Within HSE06+D3, trigonal F12 H24 N6 O12 S3 Sb4 in P3 is found to have a mean atomic volume of 10 Å3/atom. paraelectric SbSI was studied in vdW-DF-cx, where its K$_0$ equals 23 GPa. Within BLYP, skutterudite CeOs$_4$P$_{12}$ is found to have a total magnetic moment per atom of 0.0 μB per atom. Ca2N in R-3m was studied in DFT (r2SCAN), where its second-order elastic constant C$_{33}$ equals 57.6 GPa, its second-order elastic constant C$_{44}$ equals 3.3 GPa and its second-order elastic constant C$_{66}$ equals 38.9 GPa. When Hg3 Se4 Tl2 (C2/c) is measured, the volume is 27.26 Å³/atom (293 K, diffraction). monoclinic Hg3 Se4 Tl2 in C2/c was studied in r²SCAN0, where its mean atomic volume equals 29 Å3/atom. Within DFT (r2SCAN), cubic Ag$_2$MoO$_4$ (using r2SCAN+D4 cell and atomic positions) (remark: of the electrons alone, at long wavelengths) is found to have an optical refractive index of 2.21 and a refractive index anisotropy (Δn) of 0.000. Experimentally, TiCl2 (P-3m1) has a formation enthalpy of -504.6 kJ/mol (298 K). CdI2-type TiCl$_2$ in P$\bar{3}$m1 was studied in revPBE, where its E$_f$ equals -1.4 eV atom⁻¹. Experiment gives CsCl (Pm-3m) a volume of 34.84 Å³/atom (diffraction). Within revPBE, alpha-CsCl in Pm$\bar{3}$m is found to have a mean atomic volume of 41 Å3/atom. Within r²SCANh, alpha-SrTa$_2$O$_6$ is found to have an E$_f$ of -3.3 eV atom⁻¹. In experiments on Li2 Mo1 O4 (R-3), the volume is 13.49 Å³/atom (150 K, diffraction). Within vdW-DF2, rhombohedral Li2 Mo1 O4 in R$\bar{3}$ is found to have a mean atomic volume of 14 Å3/atom. Hf3Ge2 in P4/mbm was studied in DFT (r2SCAN), where its E$_{coh}$ equals 6.18 eV atom⁻¹. orthorhombic Al2 Ni1 Y1 in Cmcm was studied in B3LYP, where its mean atomic volume equals 18 Å3/atom.